## Fe₅Si (P3̄m1), +0.5% biaxial strain in the (0001) plane
PBEsol+DMFT results
largest paramagnetic-state d-shell local moment at long times: 2.223 μ_B
largest instantaneous d-shell moment m_inst: 2.541 μ_B

## Ti₆O (P3̄1m)
DFT-r2SCAN results
unit-cell edge length a: 5.103 Å
unit-cell edge length c: 4.726 Å
density: 4.723 g/cm3
average nearest-neighbor distance: 2.088 Å
shortest O–neighbor distance in the first coordination shell: 2.088 Å
maximum first-shell O–neighbour separation r_max: 2.088 Å
experimental value: a = 5.13, c = 4.74 Å (diffraction)

## BaSnSb2O8 (C2/m)
MACE-MPA-0 (machine-learned potential) results
Hill-averaged shear modulus GH: 20.53 GPa
VRH-averaged elastic modulus E: 51.34 GPa
isotropic Poisson ratio (VRH): 0.251
polycrystalline longitudinal sound velocity: 3.525 km/s
polycrystalline transverse sound velocity: 2.034 km/s
Debye temperature from elastic constants: 258.9 K

## Sc5BSn3 (P63/mcm)
DFT-r2SCAN results
volume per atom: 21.1 Å^3/atom